First-principles data

cubic MnCu2Ga [Fm-3m, No. 225]; rSCAN; density of states within about 0.2 eV of the Fermi level 0.303 states/eV per atom; mean Fermi velocity 8.410 10⁵ m/s; spin polarisation near the Fermi level -9.83 %; largest spin moment on one atom 3.874 μB
elpasolite Cs2KAlF6; GGA-PBEsol (remark: without LO-TO splitting); top optical phonon 548 cm-1
CdZn3Se2Te2 [Pm]; PET-MAD-S 1.6 (machine-learned potential) (remark: without LO-TO splitting); top optical phonon 208 cm-1
CoPtNi2 [P4/mmm]; HSE06 hybrid DFT (remark: doubtful: it relaxed to a cell whose proportions differ from the given one's by over 8%); density of states within about 0.2 eV of the Fermi level 0.267 states/eV per atom; spin polarisation near the Fermi level -33.64 %; shear modulus (Hill average) 75.93 GPa; Young's modulus (Hill average) 197.6 GPa; elastic constant C11 249.6 GPa; elastic constant C12 189.4 GPa
cubic BaSrGe2O6 [Fm-3m, No. 225]; HSE06 hybrid DFT; energy of formation -2.19 eV/atom
cubic Au3VSe4 [P-43m, No. 215]; GGA-PBEsol; lowest optical phonon at the zone centre (negative if imaginary) 32.06 cm⁻¹
tetragonal MoCr7 [I4/mmm, No. 139]; r2SCAN meta-GGA; calculated band gap 0.00 eV
TiAl3 [Pm-3m], at 12 GPa; HSE06 hybrid DFT (remark: without LO-TO splitting); top optical phonon 410 cm-1
Sn3O2I2 [C2/m]; rVV10; energy of formation -1.01 eV/atom
monoclinic dilithium peroxide [C2/m, No. 12], uniaxial strain ∥ [010]: -3.6%, transverse dimensions constant; GAM; energy relative to the unstrained cell 5.551 meV/atom; uniaxial stress, positive in tension -4.339 GPa
trigonal Mg2Hg2Se3Te [P3m1, No. 156]; SevenNet-l3i5 (machine-learned potential); energy of formation -0.64 eV/atom
trigonal NbWSSe3 [P3m1, No. 156], external pressure of 4 GPa; GFN1-xTB (tight binding) (remark: without LO-TO splitting); top optical phonon 412 cm-1
MgZn3Te4 [P-4m2]; GGA-PBEsol; lowest optical phonon at the zone centre (negative if imaginary) 40.37 cm⁻¹; mean lattice thermal conductivity at 300 K 10.90 W/(m K); lattice thermal conductivity across the c axis at 300 K 12.22 W/(m K); lattice thermal conductivity along the c axis at 300 K 8.272 W/(m K); mean lattice thermal conductivity at 300 K with a single isotope of each element 11.24 W/(m K)
hexagonal TeAsBr [P63mc, No. 186]; MACE-MPA-0+D3(BJ) (machine-learned potential); lowest optical phonon at the zone centre (negative if imaginary) 18.17 cm⁻¹
triclinic LiC2HO2 [P-1, No. 2], under uniaxial strain of +3% in the [100] direction; GGA-PBEsol; static permittivity 4.6
cubic Ti3In [Pm-3m, No. 221]; DFT-LDA; volume 16.7 Å³/atom
orthorhombic LuZnAl [Imma, No. 74]; HSE06 hybrid DFT; calculated band gap 0.00 eV
rhombohedral In2Ga2BN5 [R3m, No. 160]; PET-OMat-S (machine-learned potential); energy of formation -0.07 eV/atom
hexagonal BaIr [P63/mmc, No. 194]; GGA-PBEsol (remark: doubtful); resistivity from phonons at 300 K (in the basal plane) 72.08 μΩ cm; resistivity from phonons at 300 K (along c) 3.375 μΩ cm; electron-phonon coupling constant λ 0.418; electrons' mean free path at 300 K 15.69 nm
rhombohedral GaAl3N4 [R3m, No. 160], external pressure of 4 GPa; vdW-DF3-opt1; calculated band gap 3.02 eV; vs observed: Al0.75Ga0.25N (alloy, wurtzite, P63mc): band gap = 5.25 eV (film, 300 K, deep-UV photoluminescence)
BeTe [R-3m]; r2SCAN+D3(BJ); lowest optical phonon at the zone centre (negative if imaginary) 43.87 cm⁻¹; mean lattice thermal conductivity at 300 K 20.81 W/(m K); lattice thermal conductivity across the c axis at 300 K 30.16 W/(m K); lattice thermal conductivity along the c axis at 300 K 2.102 W/(m K); mean lattice thermal conductivity at 300 K with a single isotope of each element 22.69 W/(m K)
orthorhombic MgIrZn [Amm2, No. 38]; r2SCAN+SOC; density of states within about 0.2 eV of the Fermi level 0.262 states/eV per atom
cubic RbKSe [F-43m, No. 216]; HSE06+BSE; binding energy of the lowest direct exciton 0.623 eV; energy of the lowest bright exciton 2.429 eV
CsBr3 [R-3m]; r2SCAN meta-GGA; energy of formation -1.23 eV/atom; vs observed: CsBr3 (Pnma): formation enthalpy = -432.6 kJ/mol (298.15 K, National Bureau of Standards evaluation of measurements)
tetragonal CaPtGeSi2 [I4mm, No. 107]; optB88-vdW; energy of formation -0.59 eV/atom
triclinic Ta2HfNbC2 [P-1, No. 2]; HSE06 hybrid DFT; energy of mixing from TaNbC and TaHfC in the C2/m structure -2.109 meV/atom
2H-ScCuO2 [P63/mmc, No. 194], under uniaxial strain of -1% in the [1-100] direction; r2SCAN meta-GGA; energy relative to the unstrained cell 0.743 meV/atom; uniaxial stress, positive in tension -1.875 GPa
A15 V3Au [Pm-3n, No. 223]; r2SCAN meta-GGA; calculated band gap 0.00 eV; vs observed: band gap = 0 eV (A15, a metal, no gap)
monoclinic Na2AuCoO4 [Cm, No. 8]; CHGNet 0.3.0+D3(BJ) (machine-learned potential) (remark: doubtful: it relaxed to a cell whose proportions differ from the given one's by over 8%); shear modulus (Hill average) 12.88 GPa; Young's modulus (Hill average) 35.19 GPa; Poisson's ratio (Hill average) 0.366; longitudinal speed of sound in a polycrystal 3.278 km/s; transverse speed of sound in a polycrystal 1.506 km/s; elastic Debye temperature 212.8 K
IrSnSe4 [C2/m], -0.8% biaxial strain in the (100) plane; r2SCAN meta-GGA; density of states within about 0.2 eV of the Fermi level 0.625 states/eV per atom
tetragonal YAg2Zn2 [I4/mmm, No. 139]; r2SCAN meta-GGA; volume 19.2 Å³/atom
Al2TeSe4 [I4/m]; r2SCAN meta-GGA (remark: without LO-TO splitting); top optical phonon 418 cm-1